First-principles data

ε-InSe (space group P-6m2) by rev-vdW-DF2 → min. optical phonon freq. at Γ (imag. as negative) 13.65 cm-1, average lattice thermal conductivity at 300 K 5.964 W m-1 K-1, κph(300 K) perpendicular to the c axis 8.379 W m-1 K-1, c-axis component of the lattice thermal conductivity tensor at 300 K 1.132 W m-1 K-1, mean κ_lat of the monoisotopic crystal at T = 300 K 6.069 W m-1 K-1 [observed: InSe (R3m): thermal conductivity 0.76 W/(m K) (along c, 295 K, time-domain thermoreflectance); InSe (γ, R3m): thermal conductivity 10.42 W/(m K) (in the basal plane)]
Li2PdO2 (space group Immm) by DFT (PBEsol) → min. optical phonon freq. at Γ (imag. as negative) 216.8 cm-1, average lattice thermal conductivity at 300 K 19.14 W m-1 K-1, mean κ_lat of the monoisotopic crystal at T = 300 K 19.84 W m-1 K-1
Ti2TaMo3 (space group P4mm) by PET-OMat-S (machine-learned potential) → elastic stiffness coefficient c44 5.54 GPa, Poisson's ratio (Voigt–Reuss–Hill average) 0.435
TaMoW6 (space group Cmmm) by r2SCAN+SOC → E_f -0.05 eV per atom
Ba2O5I (space group C2) by DFT (PBEsol) → near-Fermi-level density of states (DOS, window half-width ≈ 0.2 eV) 0.473 states/eV per atom
ordered Sn0.5Si0.5O2 (space group I-4) by HSE06 hybrid DFT → average volume per atom 18.4 Å³/atom
1T-NbTe2 (space group P-3m1) by optB88-vdW → average volume per atom 28.7 Å³/atom [observed: NbTe2 (C2/m): volume 26.20 Å³/atom (diffraction)]
Si2CGe (space group Pmn21), -1.2% uniaxial strain along [010] by BEEF-vdW → average volume per atom 15.1 Å³/atom
Mg3MnO4 (space group Pm-3m) by HSE06 hybrid DFT → maximum phonon frequency at Γ (simulation cell) 623.8 cm-1, maximum site-projected spin moment 4.329 Bohr magnetons
La4Lu2O9 (space group P-3m1) by DFT (PBEsol) → static dielectric constant ε0 24.1
Sr3CaBr8 (space group I4/mmm), -1.5% uniaxial strain along [001] by GW (G0W0 from r2SCAN) → calculated min. direct gap 6.274 eV
MgZn3STe2Se (space group Pmm2) by MGGAC → CBM effective mass 0.24 m₀